[PBEsol] wurtzite aluminium nitride in P6₃mc, external pressure of 10 GPa: lattice constant a = 3.071 Å, lattice constant c = 4.897 Å, density = 3.405 g/cm³, mean distance to the nearest neighbour = 1.863 Å, shortest distance from Al to its first shell of neighbours = 1.863 Å, longest distance from Al to its first shell of neighbours = 1.876 Å; vs experiment: AlN (hcp, P63mc) at ambient pressure: a = 3.11, c = 4.975 Å; AlN (wurtzite, P63mc) at ambient pressure: density 3.26 g/cm³ (300 K)
[PBEsol] GaAlBAs₃ in P3m1: lattice constant a = 3.795 Å, lattice constant c = 9.476 Å, density = 4.668 g/cm³, mean distance to the nearest neighbour = 2.265 Å, shortest distance from Al to its first shell of neighbours = 2.389 Å, longest distance from Al to its first shell of neighbours = 2.439 Å
[PBEsol] antifluorite Mg2Sn in Fm-3m, at 1.5 GPa: lattice constant a = 6.670 Å, density = 3.745 g/cm³, mean distance to the nearest neighbour = 2.888 Å, shortest distance from Mg to its first shell of neighbours = 2.888 Å, longest distance from Mg to its first shell of neighbours = 2.888 Å, change in volume = -3.150 %; vs experiment: Mg2Sn (Fm-3m) at ambient pressure: density 3.6 g/cm³ (300 K); Mg2Sn (fluorite type, Fm-3m) at ambient pressure: a = 6.77 Å
[PBEsol] CuRhO2 in C2/m: lattice constant a = 5.319 Å, lattice constant b = 3.071 Å, lattice constant c = 5.921 Å, density = 7.142 g/cm³, mean distance to the nearest neighbour = 1.879 Å, mean distance from Rh to its 6 nearest neighbours = 2.034 Å
[PBEsol] HfZr₃N₄ in P-6m2: lattice constant a = 3.155 Å, lattice constant c = 10.85 Å, density = 9.022 g/cm³, mean distance to the nearest neighbour = 2.267 Å
[PBEsol] β-Sn in I41/amd, +1.5% biaxial strain in the (001) plane: lattice constant a = 5.912 Å, lattice constant c = 3.135 Å, density = 7.195 g/cm³, mean distance to the nearest neighbour = 3.058 Å, shortest distance from Sn to its first shell of neighbours = 3.058 Å, longest distance from Sn to its first shell of neighbours = 3.135 Å; vs experiment: unstrained Sn (white (β), I41/amd): density 7.28 g/cm³ (298 K); unstrained Sn (white tin, tetragonal, I41/amd): a = 5.831, c = 3.182 Å
[r²SCAN] SnSi₅ in I-4m2, ε_biax = -3% in the (001) plane: lattice constant a = 3.851 Å, lattice constant c = 17.32 Å, density = 3.349 g/cm³, mean distance to the nearest neighbour = 2.376 Å, shortest distance from Si to its first shell of neighbours = 2.343 Å, longest distance from Si to its first shell of neighbours = 2.527 Å
[r²SCAN] α-germanium(II) telluride in R3m: lattice constant a = 4.187 Å, lattice constant c = 11.01 Å, density = 5.966 g/cm³, mean distance to the nearest neighbour = 2.816 Å, shortest distance from Te to its first shell of neighbours = 2.816 Å, longest distance from Te to its first shell of neighbours = 3.287 Å; vs experiment: a = 4.156, c = 10.663 Å (rhombohedral), density 6.2 g/cm³